{"formula": "cubic BeLiSb", "sg": "F-43m, No. 216", "xc": "HSE06 hybrid DFT", "remark": "doubtful: it includes the strain energy of another functional's geometry", "formation energy per atom [eV per atom]": -0.24}
{"formula": "orthorhombic BiCdPSi", "sg": "I2_12_12_1, No. 24", "xc": "AM05", "formation energy per atom [eV per atom]": 0.10}
{"formula": "tetragonal AlPd2SrTi", "sg": "I-4m2, No. 119", "xc": "r2SCAN meta-GGA", "formation energy per atom [eV per atom]": -0.57}
{"formula": "L12 Pt3Ga", "sg": "Pm-3m", "xc": "BEEF-vdW", "formation energy per atom [eV per atom]": -0.41, "experiment": "formation enthalpy -165 kJ/mol (powder, direct synthesis calorimetry at 1373 K)"}
{"formula": "hexagonal IrRhSi2Zn4", "sg": "P-6m2, No. 187", "xc": "PET-OMAD-S (machine-learned potential)", "formation energy per atom [eV per atom]": -0.43}
{"formula": "rhombohedral S2SnZn", "sg": "R3m, No. 160", "xc": "DFT-LDA", "formation energy per atom [eV per atom]": -0.54}
{"formula": "Sc2RhZn", "sg": "P4/mmm", "xc": "r2SCAN-L", "formation energy per atom [eV per atom]": -0.69}
{"formula": "hexagonal CsNaTe", "sg": "P-6m2, No. 187", "xc": "AM05", "formation energy per atom [eV per atom]": -0.91}